Computed values

Experimentally, unstrained CaFCl (P4/nmm) has a volume of 17.23 Å³/atom (diffraction). According to GGA-PBEsol, PbFCl-type CaFCl (+2.4% (001) biaxial strain) has a V/N of 17.0 Å³/atom. At the r²SCAN level, Cs2PbTe2 (Ibam) shows a V/N of 51.6 Å³/atom. Experimentally, Cu2As2O7 (C2/c) has a volume of 12.40 Å³/atom (293 K, diffraction). According to GGA-PBEsol, Cu2As2O7 (C2/m) has a V/N of 12.4 Å³/atom. According to r²SCAN, Ta5VCo10 (Immm) (remark: doubtful: it relaxed to a cell whose proportions differ from the given one's by over 8%) has a V/N of 13.0 Å³/atom. At the HSE12 level, Rh5RuAl6 (Cmmm) shows a V/N of 13.0 Å³/atom. Measurements on unstrained Mo3Te4 (R-3) find a volume of 24.94 Å³/atom (293 K, diffraction). At the HSE level, Mo3Te4 (R-3) (uniaxial strain ε = -1% along [0001]) shows a V/N of 25.7 Å³/atom. At the MACE-MPA-0 (machine-learned potential) level, VPd2Cu (Fmmm) shows a V/N of 14.0 Å³/atom. At the WC level, Sc2CrAuC (Cmmm) (↑↑ spin arrangement) shows a V/N of 15.5 Å³/atom. At the SevenNet-l3i5 (machine-learned potential) level, Al2SiO (I-42d) shows a V/N of 13.7 Å³/atom. According to DFT-LDA, InAl3P3N (Pmm2) has a V/N of 17.9 Å³/atom. According to r2SCAN+rVV10, TaNiSi3 (Cmmm) has a V/N of 14.0 Å³/atom. At the r2SCAN-L level, V6O (P-31m) shows a V/N of 12.5 Å³/atom.